Task: estimate the HSE result for ScGe₂SbTe₅ [P3m1, #156] (-1% isotropic strain within the (0001) plane).
Answer: calculated electronic band gap 0.66 eV

Task: estimate the PBE+U result for melilite Sr₂FeSi₂O₇.
Answer: volume per atom 14.6 Å3/atom

Q: What does GGA-PBE give for Sc2SeTe2 [P-6m2] (+2% biaxial strain in the (0001) plane) (remark: doubtful)?
A: The density of states within about 0.2 eV of the Fermi energy is 0.057 states/eV per atom.

Task: estimate the LAK result for Be3SbBi [Pmm2].
Answer: density of states within about 0.2 eV of the Fermi energy 0.110 states/eV per atom

Task: estimate the GGA-PBEsol result for a nanosheet of LiGaSSe (remark: doubtful).
Answer: ionisation energy 5.70 eV

Q: What does CHGNet 0.3.0 (machine-learned potential) give for ScGaBi₂O₆ [R3, #146]?
A: The volume per atom is 13.2 Å3/atom.

Task: estimate the r²SCAN result for a nanosheet of MoReS₄ (+1.5% equibiaxial in-plane strain).
Answer: avg. NN distance r_NN 2.385 Å, thickness excluding van der Waals radii 3.147 Å, shortest bond length from Mo to its first coordination sphere 2.407 Å and longest Mo bond length in the first coordination shell 2.453 Å

Task: estimate the r²SCAN result for a sheet of MoO3 (-1% uniaxial strain in its plane, at right angles to a shortest lattice vector).
Answer: CBM depth below vacuum 6.82 eV

Q: What does DFT-LDA give for CrTaTe₄ [P2/m, #10] (ferromagnetic)?
A: The density of states within about 0.4 eV of the Fermi energy is 0.914 states/eV per atom and the maximum local spin moment is 0.001 μB.

Q: What does GGA-PBE give for InVNAs [P3m1, #156]?
A: The density of states within about 0.2 eV of the Fermi energy is 0.508 states/eV per atom and the spin polarization near the Fermi level is 30.11 %.

Task: estimate the PET-MAD-S 1.6 (machine-learned potential) result for ZnLiAl [P4mm, #99] (in the unit cell of ZnGaAl) (remark: doubtful: it relaxed to a cell whose proportions differ from the given one's by over 8%).
Answer: softest optical mode frequency at q = 0 (negative if unstable) 161.6 cm^-1

Task: estimate the PBE+D3(BJ) result for HfCl4 [P2/c] (+2% uniaxial strain along [100], other dimensions held) (remark: without LO-TO splitting).
Answer: top zone-centre optical mode 383 cm^-1

Q: What does PET-OMat-S (machine-learned potential) give for Nb₃Cr₃Ga₂ [Pmm2, #25]?
A: The volume per atom is 15.1 Å3/atom.

Q: What does r²SCAN give for TiTaSiGe [Pmm2, #25]?
A: The ΔE_f is -0.33 eV atom⁻¹.

As measured, ScCu (Pm-3m) has a volume of 17.26 Å³/atom (diffraction).
Q: What does rev-vdW-DF2 give for B2 ScCu?
A: The volume per atom is 16.9 Å3/atom.

Task: estimate the DFT-LDA result for ordered TiSi₀.₇₅Ge₀.₂₅ [Cmmm, #65].
Answer: lattice parameter along the a axis 7.191 Å, cell length b 8.404 Å, lattice constant c 3.745 Å, density 5.111 g/cm3, avg. NN distance r_NN 2.587 Å and shortest bond length from Si to its first coordination sphere 2.560 Å

Task: estimate the GGA-PBE result for TaWN2 [P-6] (on the lattice of TaTiN2).
Answer: density of states within about 0.4 eV of the Fermi energy 0.452 states/eV per atom

In the lab, AlN (P63mc) shows a volume of 10.43 Å³/atom (diffraction).
Q: What does CHGNet 0.3.0+D3(BJ) (machine-learned potential) give for AlN?
A: The volume per atom is 10.4 Å3/atom.

Q: What does rVV10 give for ordered MoS₀.₂₅Se₁.₇₅ [Pm, #6] (under uniaxial strain of +1% in the [100] direction)?
A: The m_h* (harmonic average over directions) is 0.936 m₀, the total energy per atom referenced to zero strain is 0.978 meV/atom and the stress along the uniaxial loading direction (positive for tension) is 1.484 GPa.

Task: estimate the r²SCAN result for Mg₂ZnO₃ [P6₃/mmc, #194].
Answer: ΔE_f -2.47 eV atom⁻¹

Task: estimate the PBEsol+U result for NiAlF₅ [Immm, #71].
Answer: calculated electronic band gap 4.82 eV

Task: estimate the GFN1-xTB (tight binding) result for BC8 Sn.
Answer: softest optical mode frequency at q = 0 (negative if unstable) -33.27 cm^-1

Task: estimate the DFT-LDA result for ordered SnS₀.₅Se₀.₅ [Pmn2₁, #31] (external pressure of 6 GPa).
Answer: volume per atom 21.9 Å3/atom

In the lab, GeO2 (rutile, P42/mnm) shows a band gap of 4.68 eV (10 K, optical absorption).
Q: What does GGA-PBE give for α-PbO2-type GeO₂?
A: The calculated electronic band gap is 1.49 eV.